{"formula": "C2H8Co3O10S2", "sg": "P21/c", "xc": "r²SCAN+rVV10", "average partial charge on cobalt by Bader partitioning [e]": 1.41, "average partial charge on hydrogen by Bader partitioning [e]": 0.36, "average partial charge on carbon by Bader partitioning [e]": -0.15, "average partial charge on oxygen by Bader partitioning [e]": -1.34, "average partial charge on sulfur by Bader partitioning [e]": 3.32}
{"formula": "Zr2Rh4Pt2B", "sg": "I4/mmm", "xc": "r2SCAN meta-GGA", "B 2p electron count per atom (filled states)": 2.5, "E_F-referenced center of mass of the occupied B 2p partial DOS [eV]": -5.36}
{"formula": "BaCaAu4Sn2", "sg": "R-3m", "xc": "r2SCAN meta-GGA", "N(E_F) [per eV per atom]": 0.43}
{"formula": "CuAg12Au3", "sg": "P4/mmm", "xc": "r2SCAN meta-GGA", "volume-normalised absorption cross-section of a small spherical particle in water over 400–700 nm [μm²/μm³]": 43, "volume-normalised absorption cross-section of a small spherical particle in water over 700–1350 nm [μm²/μm³]": 0.51}
{"formula": "copper selenate (CuSeO4)", "sg": "C2/c", "xc": "r2SCAN meta-GGA", "bulk modulus K [GPa]": 25}
{"formula": "V4SiC3", "sg": "P63/mmc", "xc": "r2SCAN meta-GGA", "mean interband ε″ (800–2500 nm)": 41}
{"formula": "Cs4Au2BiP", "sg": "Amm2", "xc": "r²SCAN+rVV10 shifted to the HSE06 gap", "calculated energy difference ΔE (absorption onset minus band gap) [eV]": 0.21, "direct-transition absorption onset at α = 10 × 10⁴ cm⁻¹ [eV]": 2.00, "α_dir(589 nm) [per μm]": 14, "ideal solar cell efficiency for a 0.5 μm thick absorber with direct absorption only [%]": 23.8}
{"formula": "Cu5Au6As", "sg": "Immm", "xc": "r2SCAN meta-GGA", "bare intraband plasma frequency ħω_p [eV]": 5.01, "minimum unscreened ħω_p over polarizations [eV]": 4.48, "Q_LSP (−ε′/ε″) at 633 nm": 0.76, "solar absorptance at zero transmittance [%]": 29, "visible light transmission (VLT) through a 10 nm film [%]": 28, "hyperbolic bandwidth [eV]": 0.00}
{"formula": "Rh2PdB2", "sg": "Cc", "xc": "r2SCAN meta-GGA", "bare intraband plasma frequency ħω_p [eV]": 3.53, "minimum unscreened ħω_p over polarizations [eV]": 3.22, "first (lowest) plasmon energy [eV]": 23.30, "Q_LSP (−ε′/ε″) at 633 nm": 0.08, "solar absorptance at zero transmittance [%]": 46, "visible light transmission (VLT) through a 10 nm film [%]": 34}
{"formula": "Sr2Fe2OS2F2", "sg": "I4/mmm", "xc": "r2SCAN meta-GGA", "antiferromagnetic transition temperature [K]": 123, "magnetic transition temperature (MFA) [K]": 314, "Curie–Weiss temperature [K]": -122, "bandwidth of spin-wave excitations [meV]": 55, "highest magnon speed [km/s]": 16, "measured": "Néel temperature = 106 K (by magnetisation measurement, on a polycrystal)"}
{"formula": "Ca2PdCu3Ga4", "sg": "P-4m2", "xc": "r2SCAN meta-GGA", "average volume per atom [Å3/atom]": 17.7}
{"formula": "BaMn2(P2O7)2", "sg": "P-1", "xc": "r²SCAN+U", "O 2p electron count per atom (filled states)": 5.1, "O 2p-band center vs. VBM (occupied states) [eV]": -3.51}
{"formula": "SrMgGa", "sg": "P4/nmm", "xc": "r2SCAN meta-GGA", "ω_p [eV]": 3.88, "Fermi velocity v_F (rms) [×10⁵ m/s]": 5.48, "ρλ [×10⁻¹⁶ Ω m²]": 18.6, "minimum plasma frequency [eV]": 1.84, "largest intraband plasma frequency [eV]": 4.56, "product of resistivity and electron mean free path along the most favourable axis [×10⁻¹⁶ Ω m²]": 13.4}
{"formula": "Pt6InSn", "sg": "P4/mmm", "xc": "r2SCAN meta-GGA", "ω_p [eV]": 2.89, "Fermi velocity v_F (rms) [×10⁵ m/s]": 3.12, "ρλ [×10⁻¹⁶ Ω m²]": 19.5, "minimum plasma frequency [eV]": 2.86, "largest intraband plasma frequency [eV]": 2.90, "product of resistivity and electron mean free path along the most favourable axis [×10⁻¹⁶ Ω m²]": 19.3}
{"formula": "LiCuHfSeS2", "sg": "Cmcm", "xc": "r²SCAN shifted to the HSE06 gap", "static index of refraction (electronic only)": 2.86, "ε_inf": 8.19, "n(589 nm)": 3.18, "zero-frequency electronic birefringence Δn(0)": 0.397, "double refraction for 589 nm light": 0.639, "direct-transition absorption onset at α = 1 × 10⁴ cm⁻¹ [eV]": 1.14}
{"formula": "RaPb5S6", "sg": "C2/m", "xc": "r²SCAN+rVV10", "minimum lead–sulfur bond distance d_min [Å]": 2.86, "minimum radium–sulfur bond distance d_min [Å]": 3.14}
{"formula": "CsK5Ru2O9", "sg": "Pnma", "case": "99Ru Mössbauer spectrum", "xc": "r2SCAN meta-GGA", "mean IS (vs. metallic Ru) [mm/s]": 0.42}
{"formula": "YCo3Al2", "sg": "P6/mmm", "xc": "r2SCAN meta-GGA", "Y 4d electron count per atom (filled states)": 2.2, "E_F-referenced center of mass of the occupied Y 4d partial DOS [eV]": -2.26, "Co 3d electron count per atom (filled states)": 7.9, "E_F-referenced center of mass of the occupied Co 3d partial DOS [eV]": -2.01, "Al 3p electron count per atom (filled states)": 2.4, "E_F-referenced center of mass of the occupied Al 3p partial DOS [eV]": -3.29}
{"formula": "RbRhNpS3", "sg": "P21/m", "xc": "r²SCAN+rVV10", "magnitude of the Rh spin magnetic moment with spin-orbit coupling [μB]": 0.24, "magnitude of the Np spin magnetic moment with spin-orbit coupling [μB]": 2.97}
{"formula": "LiPu2Cl6", "sg": "P21/c", "xc": "HSE06 hybrid DFT", "calculated bandgap energy [eV]": 0.32}
{"formula": "Li4MoO5", "sg": "P-1", "xc": "r2SCAN meta-GGA", "EFG tensor eigenvalue V_zz for Mo [×10²¹ V/m²]": 11.2, "EFG asymmetry parameter η at the Mo site": 0.65, "Mo NQCC (absolute value) [MHz]": 5.93, "highest pure quadrupole resonance frequency of molybdenum [MHz]": 1.66}
{"formula": "ordered Cs0.5K0.5BeCl3", "sg": "C2/c", "xc": "HSE06 hybrid DFT", "calculated E_g^dir [eV]": 6.82, "calculated band gap with SOC [eV]": 6.73}
{"formula": "DyFe2Ge2", "sg": "I4/mmm", "xc": "r2SCAN meta-GGA", "ΔE_f [eV atom⁻¹]": -0.48}
{"formula": "NaSr3RuO6", "sg": "R-3c", "xc": "r2SCAN meta-GGA", "m* of holes parallel to the (001) plane [m₀]": 5.7, "hole effective mass along [001] [m₀]": 12}
{"formula": "FrTlF3", "sg": "Fm-3m", "xc": "r2SCAN meta-GGA", "average partial charge on francium by Bader partitioning [e]": 0.94, "average partial charge on thallium by Bader partitioning [e]": 1.39, "average partial charge on fluorine by Bader partitioning [e]": -0.78}
{"formula": "RhPdBi2", "sg": "P-3m1", "xc": "r2SCAN meta-GGA", "ω_p [eV]": 6.29, "Fermi velocity v_F (rms) [×10⁵ m/s]": 7.61, "ρλ [×10⁻¹⁶ Ω m²]": 9.92, "minimum plasma frequency [eV]": 5.37, "largest intraband plasma frequency [eV]": 6.70, "product of resistivity and electron mean free path along the most favourable axis [×10⁻¹⁶ Ω m²]": 8.83}
{"formula": "ScIrPtAl", "sg": "F-43m", "xc": "r2SCAN meta-GGA", "ΔE_f [eV atom⁻¹]": -1.08}
{"formula": "W3IrB3", "sg": "Cmcm", "xc": "r2SCAN meta-GGA", "N(E_F) [per eV per atom]": 0.47}
{"formula": "PrRh4B4", "sg": "P42/nmc", "xc": "r2SCAN meta-GGA", "average volume per atom [Å3/atom]": 12.0}
{"formula": "FrLiCdS2", "sg": "I-4m2", "xc": "r²SCAN+rVV10 shifted to the HSE06 gap", "direct-transition absorption onset at α = 1 × 10⁴ cm⁻¹ [eV]": 3.09, "calculated energy difference ΔE (absorption onset minus band gap) [eV]": 0.09, "direct-transition absorption onset at α = 10 × 10⁴ cm⁻¹ [eV]": 4.11, "α_dir(589 nm) [per μm]": 0.00, "ideal solar cell efficiency for a 0.5 μm thick absorber with direct absorption only [%]": 3.8}
{"formula": "Ba5Ga2Sb", "sg": "I4/mcm", "case": "121Sb Mössbauer resonance", "xc": "r2SCAN meta-GGA", "Sb Mössbauer isomer shift with respect to InSb [mm/s]": 1.12, "Sb quadrupole coupling constant [mm/s]": -2.46, "EFG tensor eigenvalue V_zz for Sb [×10²¹ V/m²]": 5.60, "EFG asymmetry parameter η at the Sb site": 0.00}
{"formula": "BaNd2BeO5", "sg": "P21/c", "xc": "r2SCAN meta-GGA", "Ba 5p electron count per atom (filled states)": 5.8, "Ba 5p-band center vs. VBM (occupied states) [eV]": -10.63, "Nd 5d electron count per atom (filled states)": 1.3, "Nd 5d-band center vs. VBM (occupied states) [eV]": -2.23, "O 2p electron count per atom (filled states)": 5.0, "O 2p-band center vs. VBM (occupied states) [eV]": -1.66}